Calculated properties

| formula | space group | system | observed | method | remark | calculated bandgap [eV] |
|---|---|---|---|---|---|---|
| PtSnS2Se2 | - | sheet | - | HSE06@PBE | - | 1.48 |
| chalcopyrite MgSiAs2 | I-42d | (110) surface, 12.6 Å film | bulk MgSiAs2 (I-42d): band gap 1.83 eV | HSE06@PBE | - | 1.62 |
| SnTi3Na8O12 | C2, No. 5 | - | - | HSE06 hybrid DFT | - | 4.68 |
| TaNbAsP | Imm2 | (010) surface, 3.4 Å film | - | DFT (PBE) | doubtful: the gap is so narrow that the bands may be crossed or inverted | 0.10 |
| WNbSe4 | C2/m, No. 12 | - | - | r2SCAN+D3(BJ) | - | 0.00 |
| nadorite (PbSbO2Cl) | - | (100) surface plane, film 5.7 angstroms in thickness | - | HSE06 hybrid DFT | - | 2.87 |
| zinc-blende SiGe(110) | - | H-terminated 3.9 Å slab | Si0.5Ge0.5 (alloy, amorphous): optical gap 1.43 eV (film, hydrogenated a-Si,Ge:H, about 50 at.% Ge, magnetron sputtered, Tauc plot) | revPBE | - | 2.22 |
| AlIn3P4(11-20) | P3m1, No. 156 | film 6.1 angstroms in thickness | AlIn3P4 (alloy, P63mc): band gap 2.05 eV (nanostructure, 300 K, cathodoluminescence) | HSE06@PBE | - | 1.87 |
| orthorhombic ZnCl2 | - | - | - | HSE06@PBE | - | 5.62 |
| ScTaRuFe | P4mm | (110) surface, 8.7 Å film | - | RPBE | - | 0.00 |
| hexagonal GaTe | P6_3/mmc, No. 194 | sheet, number of layers: 3 | GaTe (P63/mmc): smallest direct gap 1.45 eV (film, optical transmission) | HSE06@PBE | - | 1.00 |
| In3Se2S | Cm, No. 8 | - | - | PBE+D3(BJ) | - | 0.47 |
| Ti2NiMn3O8 | R-3m, No. 166 | - | - | DFT-LDA | not the ground state | 0.00 |
| NaCl-type SrO(110) | - | film 5.4 angstroms in thickness | bulk SrO (Fm-3m): band gap 5.7 eV | DFT (PBE) | - | 1.11 |
| Nb2LiO5 | Pmmn, No. 59 | - | - | DFT (PBE) | - | 0.00 |
| CaSc2Te2Se2 | P2/m | - | - | DFT (PBEsol) | - | 0.33 |
| VAs | P63/mmc | - | VAs (Pnma): band gap 0 eV (metallic, no gap) | LAK | - | 0.00 |
| InSe | R3m, No. 160 | sheet, 1L nanosheet | InSe (layered, R3m): band gap 1.25 eV (few layers, 300 K, photocurrent spectroscopy) | HSE03 | - | 2.30 |
| Hg2ZnS2Se | P3m1 | (11-20) surface, 6.2 Å film | - | r2SCAN+D3(BJ)-ATM | - | 1.43 |
| Cd3Sc | - | (0001) film, roughly 10 Å in thickness, outermost Cd sites occupied by Zn | - | HSEsol | - | 0.00 |
| ScLiO2(001) | P4_12_12, No. 92 | film 8.2 angstroms in thickness | - | HSE06 hybrid DFT | - | 4.58 |
| Li3NaH4 | Pm-3m, No. 221 | - | - | GW (G0W0@PBE) | - | 5.44 |
| corundum-type Ga2O3(0001) | - | film 9.0 angstroms in thickness | bulk Ga2O3 (α, corundum, R-3c): band gap 5.1 eV | HSE06@PBE | - | 4.67 |
| MnP-type NiSi(100) | Pnma, No. 62 | film 7.7 angstroms in thickness | bulk NiSi (Pnma): band gap 0 eV (metallic, no gap) | revPBE | - | 0.00 |